{"compound": "ordered Mg₀.₆Hg₀.₄Se", "space_group": "No. 119", "method": "r2SCAN+rVV10", "incompressibility [GPa]": 52}
{"compound": "Ba₃SO₆", "space_group": "No. 225", "method": "HSE06", "theoretical smallest valence-to-conduction band separation at the same k-point [eV]": 5.45}
{"compound": "V₂ZrO₆", "space_group": "No. 8", "method": "r2SCAN+U", "theoretical band gap [eV]": 1.19}
{"compound": "CuIn2Se4", "space_group": "I-4", "system": "(100) surface", "method": "r2SCAN+rVV10", "specific surface energy [J/m^2]": 0.46}
{"compound": "ScTeSe", "space_group": "No. 2", "method": "r2SCAN+rVV10", "net magnetization [μB/atom]": 0.00}
{"compound": "Sn₂CaO₄", "space_group": "No. 74", "method": "r²SCAN", "volume [A^3/atom]": 15.4}
{"compound": "ordered Bi₂Te₁.₅Se₁.₅", "space_group": "No. 8", "method": "the study of doping limits (r2SCAN+rVV10, against HSE06's band edges)", "n-type Fermi-level pinning position below the conduction band edge [eV]": -0.27, "p-type Fermi level limit above E_v [eV]": -0.12}
{"compound": "CdCu₂GeTe₃S", "space_group": "No. 8", "method": "derived from HSE06, and from the study of doping limits (r2SCAN+rVV10, against HSE06's band edges)", "energy span from the hole-doping limit to the electron-doping limit [eV]": 0.58}
{"compound": "trithallium phosphate (Tl₃PO₄)", "space_group": "No. 173", "method": "HSE06", "theoretical band gap [eV]": 3.57}
{"compound": "8H-carborundum", "method": "HSE06 with spin-orbit coupling where it matters, averaged at 300 K, over all directions", "HSE06 mean hole effective mass m_h* [mₑ]": 1.20, "experiment": "SiC (6H, P63mc): hole mass 1 m_e (single overall value)"}
{"compound": "NiW23N48", "space_group": "P1", "method": "r2SCANh", "E_form [eV per atom]": -0.13}
{"compound": "1T-palladium ditelluride", "method": "optB86b-vdW", "volume [A^3/atom]": 24.6, "experiment": "volume 23.90 Å³/atom (113 K, diffraction)"}
{"compound": "delta-titanium(III) nitride", "system": "(100) slab", "method": "PBEsol", "WF [eV]": 2.94, "experiment": "TiN (Fm-3m): work function 4.7 eV"}
{"compound": "NbAg₃Te₄", "space_group": "No. 215", "method": "r2SCAN+rVV10", "volume [A^3/atom]": 31.9}
{"compound": "BiAg₃Te₄", "space_group": "No. 12", "system": "(100) slab", "method": "r2SCAN+rVV10", "specific surface energy [J/m^2]": 0.43}
{"compound": "Ni₂Ac", "space_group": "No. 227", "method": "r²SCAN", "crystal density [g/cm3]": 10.71, "energy above the lowest-energy combination of other phases [meV/atom]": 140, "cohesive energy of the solid [eV per atom]": 4.35, "Fermi-level density of states [per eV per atom]": 0.39}
{"compound": "NdTe₂Se", "space_group": "No. 63", "method": "optB86b-vdW", "remark": "4f moments left out", "net magnetization [μB/atom]": 0.00}
{"compound": "AlPt₂Mg₄Si", "space_group": "No. 187", "method": "r2SCAN+rVV10", "volume [A^3/atom]": 17.1}
{"compound": "TiSCl", "space_group": "No. 59", "system": "(001) slab", "method": "r2SCAN+rVV10", "WF [eV]": 5.55}
{"compound": "Th₃YAs₄", "space_group": "No. 221", "system": "(100) slab", "method": "the study of adsorption in HSE06 (starting from r2SCAN's structures)", "E_ad of H using HSE06 [eV]": 0.11, "E_ad of N using HSE06 [eV]": -0.20, "E_ads(H) − E_ads(N) (HSE06) [eV]": 0.313}
{"compound": "AgCu2TaS4", "space_group": "P-42m", "system": "(001) surface", "method": "r²SCAN", "VBM depth below vacuum [eV]": 4.45}
{"compound": "RaSr3Ti4O12", "space_group": "I4mm", "system": "(100) surface", "method": "r2SCAN+rVV10", "remark": "from the mean of two faces 3.1 eV apart", "semi-local DFT electron affinity (EA) [eV]": 2.80, "E_vac − E_VBM (semilocal DFT) [eV]": 5.06}
{"compound": "AlVO3", "space_group": "R-3", "method": "r2SCAN+U+rVV10", "E_form [eV per atom]": -2.94}
{"compound": "Cu₂Sc₂Si₃", "space_group": "No. 63", "system": "(112) slab", "method": "r²SCAN", "r²SCAN adsorption energy of O [eV]": -1.786}
{"compound": "ordered Bi₂Se₀.₇₅S₂.₂₅", "space_group": "No. 2", "method": "HSE06+D3", "theoretical smallest valence-to-conduction band separation at the same k-point [eV]": 1.67, "bandgap calculated with spin–orbit coupling (SOC) [eV]": 1.17, "crystal density [g/cm3]": 7.51, "energy above the lowest-energy combination of other phases [meV/atom]": 3}
{"compound": "Sn₂AgNi", "space_group": "No. 164", "system": "element: Sn", "method": "r2SCAN+rVV10, calibrated", "isomer shift δ(¹¹⁹Sn) [mm/s]": 1.96}
{"compound": "schafarzikite-type MnSb₂O₄", "method": "r²SCAN", "modulus of elasticity in shear [GPa]": 17, "Young's modulus E [GPa]": 46}
{"compound": "half-Heusler SnCuMg", "system": "(100) slab", "method": "r²SCAN", "specific surface energy [J/m^2]": 1.12}
{"compound": "Sb₃AsTe₆", "space_group": "No. 160", "system": "(101̄7) slab", "method": "r²SCAN", "specific surface energy [J/m^2]": 0.21}
{"compound": "K2NiO2", "space_group": "I4/mmm", "method": "r2SCAN+U", "theoretical smallest valence-to-conduction band separation at the same k-point [eV]": 2.75}
{"compound": "Ni₃V₃Ta₆C₂", "space_group": "No. 44", "system": "(101) slab", "method": "r²SCAN", "remark": "on the Ta side of (101), with the saddle 0.87 eV below the gas", "dissociative adsorption barrier of gas-phase NH₃ (r2SCAN) [eV]": 0.00}
{"compound": "Zr2Cu", "space_group": "I4/mcm", "method": "r²SCAN", "crystal density [g/cm3]": 7.16, "energy above the lowest-energy combination of other phases [meV/atom]": 18, "cohesive energy of the solid [eV per atom]": 5.20, "Fermi-level density of states [per eV per atom]": 1.29}